Calculated properties

crystal & symmetry & theory & computed electronic band gap [eV] & experimental value \\
\hline
Zn$_{3}$BeTe$_{4}$ & P-43m, No. 215 & DD-r²SCANH with spin-orbit coupling & 2.7 & - \\
HgCd3Se4 & P-43m & an optimally tuned hybrid with spin-orbit coupling & 1.2 & - \\
pyroxene CaMnGe$_{2}$O$_{6}$ & - & r²SCAN+U & 2.0 & band gap 3.44 eV (powder, diffuse reflectance) \\
Y2Si3O3N4 & P-421m & HSE06 & 4.1 & - \\